Calculated properties

Crystal  Symmetry  Case  Functional  Atomic volume [A^3/atom]  measured
orthorhombic CsPbBr3  Pnma  -  BEEF-vdW  42  volume = 39.83 Å³/atom (diffraction)
Mg3HfTi2Ag6  Cmmm  ε_[100] = +1%, uniaxial  GGA-PBEsol  18  -
Sr2Pd3ZnGe4  P-4m2  -  MS1  20  -
ordered Hf0.5Zr0.5S3  Pm  -  r2SCAN+D3(BJ)  21  -
KTaO2  R3m  -  GGA-PBEsol  12  -
CdZnSSe  P63mc  -  HSE06 hybrid DFT  24  -
Sn3Br4I2  P-3m1  -2% biaxial strain in the (0001) plane  rev-vdW-DF2  36  -
NbAl5  R32  -  GGA-PBEsol  16  -